crystal; space group; system; theory; result; experiment
AlGa₄InP₆; P3m1; -; PBE; "lattice constant a 3.933 Å; lattice constant c 19.47 Å"; -
InGaO3; P63/mmc; Zn substituting for Ga, 1 in 6; PBE; "lattice constant a 3.380 Å; lattice constant c 12.23 Å; mean distance from the doped site to its 5 nearest neighbours 2.031 Å; change in volume per atom 0.752 %"; -
AlO₃Y; R3̄c; -; PBEsol; "lattice constant a 5.265 Å; lattice constant c 12.61 Å; density 5.394 g/cm³; mean distance to the nearest neighbour 1.959 Å; shortest distance between two atoms 1.893 Å"; AlO3Y (Pnma): density 5.37 g/cm³ (298 K, Ce-activated)
Sb2Te3; R-3m; -; PBE+D3(BJ); "lattice constant a 4.274 Å; lattice constant c 29.82 Å; density 6.613 g/cm³; mean distance to the nearest neighbour 3.035 Å; mean spacing of the layers 9.941 Å"; a = 4.267, c = 30.451 Å (Bi2Te3-type rhombohedral, 300 K, hexagonal setting, neutron powder diffraction), density 6.49 g/cm³
Ag₂Al₃; P3̄m1; -; PBE; "lattice constant a 4.397 Å; lattice constant c 5.441 Å; density 5.409 g/cm³; mean distance to the nearest neighbour 2.610 Å; mean distance from Ag to its 11 nearest neighbours 2.836 Å"; -
Sr2TiRuO6; P4/mmm; Ba substituting for Sr, 1 in 8; LDA; "lattice constant a 5.491 Å; lattice constant c 3.823 Å; mean distance from the doped site to its 12 nearest neighbours 2.767 Å; change in volume per atom 0.767 %"; -
BCrTi; P6̄2m; Cl(B) (next to 6 Cr and 3 Ti), 16.7% Cl; PBE; "lattice constant a 6.159 Å; lattice constant c 3.107 Å; mean distance from the doped site to its 9 nearest neighbours 2.351 Å; change in volume per atom 2.655 %"; -
In2Ga4As5Sb; P3m1; Si substituting for As (site 3 of 5), 20% Si; r2SCAN; "lattice constant a 4.127 Å; lattice constant c 20.62 Å; mean distance from the doped site to its 4 nearest neighbours 2.442 Å; change in volume per atom -1.317 %"; -
PbS; -; 2D sheet; r2SCAN; "lattice constant a 4.218 Å; mean distance to the nearest neighbour 2.660 Å; height between the outermost atoms 2.859 Å; mean distance from S to its 5 nearest neighbours 2.923 Å"; -
SnPtS2Se2; P3m1; -; PBE+D3(BJ); "lattice constant a 3.696 Å; lattice constant c 11.09 Å"; -
cristobalite-type BO₄P; -; -; PBEsol; "lattice constant a 4.385 Å; lattice constant c 6.674 Å; density 2.738 g/cm³; mean distance to the nearest neighbour 1.478 Å; mean distance from O to its 2 nearest neighbours 1.502 Å"; a = 4.338, c = 6.651 Å (tetragonal, ordered low-cristobalite superstructure, 293 K, powder X-ray diffraction with LaB6 standard), density 2.81 g/cm³
monoclinic BaBiO₃; C2/m; -; PBE; "lattice constant a 10.74 Å; lattice constant b 6.215 Å; lattice constant c 6.260 Å"; a = 4.354 Å (perovskite, pseudo-cubic cell parameter of monoclinic crystal, powder x-ray diffraction, on the paper's own axes)
Ge₃MoSi₅W₃; Cm; -; PBE; "lattice constant a 8.017 Å; lattice constant b 4.626 Å; lattice constant c 9.262 Å; β of the conventional cell 90.03 °"; -
SnPb2Ge3; I-4m2; -; PBEsol; "lattice constant a 4.420 Å; lattice constant c 18.80 Å"; -
MgCu2O3; Pmmn; -; PBE; "lattice constant a 4.066 Å; lattice constant b 9.509 Å; lattice constant c 3.244 Å; density 5.279 g/cm³; mean distance to the nearest neighbour 1.948 Å; shortest distance between two atoms 1.913 Å"; a = 4, b = 9.35, c = 3.19 Å (diffraction, on the paper's own axes)
RuCo2NiSi8; P4/mmm; -; PBEsol; "lattice constant a 5.358 Å; lattice constant c 5.507 Å"; -
BaO₉Sr₂Ti₃; P4/mmm; -; r2SCAN; "lattice constant a 3.942 Å; lattice constant c 11.82 Å"; -
CuGaTe2; R3m; P substituting for Te (next to 1 Cu and 3 Ga), 12.5% P; PBEsol; "lattice constant a 4.158 Å; lattice constant c 20.49 Å; mean distance from the doped site to its 4 nearest neighbours 2.368 Å; change in volume per atom -4.965 %"; -
Sc3PbC; P4/mmm; N substituting for C, under -1.5% of biaxial strain in the (001) plane (on the ordered crystal's own axes), 12.5% N; PBE; "lattice constant a 4.492 Å; lattice constant c 4.572 Å; mean distance from the doped site to its 6 nearest neighbours 2.249 Å; change in volume per atom -0.245 %"; -
Cl₄Hf; P2/c; -; PBE+D3(BJ); "lattice constant a 6.310 Å; lattice constant b 7.386 Å; lattice constant c 6.176 Å; density 3.900 g/cm³; mean distance to the nearest neighbour 2.376 Å; β of the conventional cell 108.6 °"; a = 6.327, b = 7.377, c = 6.2 Å (diffraction, on the paper's own axes), density 3.9 g/cm³
PtRh; R3̄m; -; PBE; "lattice constant a 2.764 Å; lattice constant c 13.45 Å; density 16.68 g/cm³; mean distance to the nearest neighbour 2.752 Å; shortest distance between two atoms 2.752 Å"; -
Sc3In2N5; C2/m; -; r2SCAN; "lattice constant a 10.65 Å; lattice constant b 3.249 Å; lattice constant c 7.928 Å; density 6.033 g/cm³; mean distance to the nearest neighbour 2.253 Å; β of the conventional cell 119.4 °"; -
ZnAl2O4; I41/amd; Co substituting for Al, 1 in 8; PBE; "lattice constant a 5.780 Å; lattice constant c 8.173 Å; mean distance from the doped site to its 6 nearest neighbours 1.951 Å; change in volume per atom -0.125 %"; -
CsCl-type GaIr; Pm3̄m; -; PBEsol; lattice constant a 3.021 Å; a = 3.004 Å (CsCl type)
GeSi₄; C2; -; PBEsol; "lattice constant a 12.24 Å; lattice constant b 5.475 Å; lattice constant c 8.656 Å; density 2.994 g/cm³; mean distance to the nearest neighbour 2.361 Å; β of the conventional cell 135.0 °"; -
Ag; C2/m; Pt(Ag), 3.7% Pt; PBE; "lattice constant a 4.139 Å; lattice constant b 4.149 Å; lattice constant c 2.912 Å; mean distance from the doped site to its 12 nearest neighbours 2.910 Å; change in volume per atom -0.669 %"; -
PdNi3Si4; Pm; Zn substituting for Ni (site 3 of 3), 8.33% Zn; PBEsol; "lattice constant a 5.247 Å; lattice constant b 3.413 Å; lattice constant c 5.680 Å; mean distance from the doped site to its 10 nearest neighbours 2.579 Å; change in volume per atom 1.555 %"; -
Al₄As₃Sb; Amm2; Ge(Sb), 25% Ge; PBE; "lattice constant a 4.070 Å; lattice constant b 8.290 Å; lattice constant c 11.76 Å; mean distance from the doped site to its 4 nearest neighbours 2.473 Å; change in volume per atom -1.382 %"; -
Cu₃Mg₂Si; P6₃/mmc; -; r2SCAN; "lattice constant a 4.978 Å; lattice constant c 7.812 Å; density 5.296 g/cm³; mean distance to the nearest neighbour 2.560 Å; shortest distance between two atoms 2.433 Å"; a = 5, c = 7.87 Å (MgZn2 type (C14))
Ca₂Cd₆GeSi; P4mm; In(Cd) (next to 6 Cd, 1 Ge and 1 Si), 8.33% In; PBEsol; "lattice constant a 6.163 Å; lattice constant c 6.014 Å; mean distance from the doped site to its 8 nearest neighbours 2.965 Å; change in volume per atom 0.427 %"; -
AsLi₂NbO₆; R3; -; PBEsol; "lattice constant a 5.050 Å; lattice constant c 13.97 Å"; -
TaNbO5; C2/m; -; r2SCAN; "lattice constant a 7.681 Å; lattice constant b 7.720 Å; lattice constant c 6.823 Å; density 6.064 g/cm³; mean distance to the nearest neighbour 1.928 Å; β of the conventional cell 106.7 °"; -